First-principles data

Crystal & Symmetry & System & Method & Gibbs free energy relative to the stable Pourbaix phases at 0 V and pH 0 [eV per atom] & Dissolved plus gaseous atom fraction on an O- and H-free basis (pH = 0, E = 0 V) [%] & Volume ratio of oxygen-containing solid products to the parent phase at pH 0 and 0 V \\
\hline
MnCu$_4$Se$_4$ & I$\bar{4}$2m, tetragonal & pH: 0 & a Pourbaix diagram (r2SCAN+rVV10, with tabulated energies of ions and oxides) & 0.14 & 26 & 0.0 \\